Calculated properties

According to r²SCAN+U ΔSCF, scaled to measurement, BaO4Sc2 (space group C2/c) has an estimated position of the lowest-energy 4f–5d absorption of trivalent cerium of 3.70 eV.
At the PBEsol ΔSCF, scaled to measurement level, GSO (Gd2O5Si) shows an estimated position of the lowest-energy 4f–5d absorption of trivalent cerium of 3.38 eV.
According to r²SCAN+U ΔSCF, scaled to measurement, C2GdKO6 (space group C2/c) has an estimated position of the lowest-energy 4f–5d absorption of trivalent cerium of 3.49 eV.
According to r²SCAN+U ΔSCF, scaled to measurement, orthorhombic LaYO3 (space group Pnma) (site: Y) has an estimated position of the lowest-energy 4f–5d absorption of trivalent cerium of 2.52 eV.
According to r²SCAN+U ΔSCF, scaled to measurement, Y(SeO3)F (space group P21/c) has an estimated position of the lowest-energy 4f–5d absorption of trivalent cerium of 3.89 eV.
At the r²SCAN+U ΔSCF, scaled to measurement level, Ca2P2Se6 (space group P2_1/c) shows an estimated position of the lowest-energy 4f–5d absorption of trivalent cerium of 2.84 eV.
At the r²SCAN+U ΔSCF, scaled to measurement level, Br6Cs2RbY (space group Fm-3m) shows an estimated position of the lowest-energy 4f–5d absorption of trivalent cerium of 3.52 eV.
At the r²SCAN+U ΔSCF, scaled to measurement level, I4LiY (space group P2/m) shows an estimated position of the lowest-energy 4f–5d absorption of trivalent cerium of 2.75 eV.
According to r²SCAN+U ΔSCF, scaled to measurement, BaBeO4Si (space group Cm) has an estimated position of the lowest-energy 4f–5d absorption of trivalent cerium of 4.02 eV.
According to r²SCAN+U ΔSCF, scaled to measurement, Ba4C4F2MgN8 (space group I-4) has an estimated position of the lowest-energy 4f–5d absorption of trivalent cerium of 3.43 eV.
At the PBEsol ΔSCF, scaled to measurement level, BaGa2I6 (space group R3) shows an estimated position of the lowest-energy 4f–5d absorption of trivalent cerium of 3.27 eV.
According to r²SCAN+U ΔSCF, scaled to measurement, Cl6Li3Lu (space group C2) has an estimated position of the lowest-energy 4f–5d absorption of trivalent cerium of 3.60 eV.
At the r²SCAN+U ΔSCF, scaled to measurement level, H2OSr (space group P4/nmm) shows an estimated position of the lowest-energy 4f–5d absorption of trivalent cerium of 3.58 eV.
According to r²SCAN+U ΔSCF, scaled to measurement, F2Sr2Te (space group I4/mmm) has an estimated position of the lowest-energy 4f–5d absorption of trivalent cerium of 2.69 eV.
According to r²SCAN+U ΔSCF, scaled to measurement, aragonite CCaO3 has an estimated position of the lowest-energy 4f–5d absorption of trivalent cerium of 3.64 eV.
At the r²SCAN+U ΔSCF, scaled to measurement level, F5SbSr (space group Pbcm) shows an estimated position of the lowest-energy 4f–5d absorption of trivalent cerium of 4.64 eV.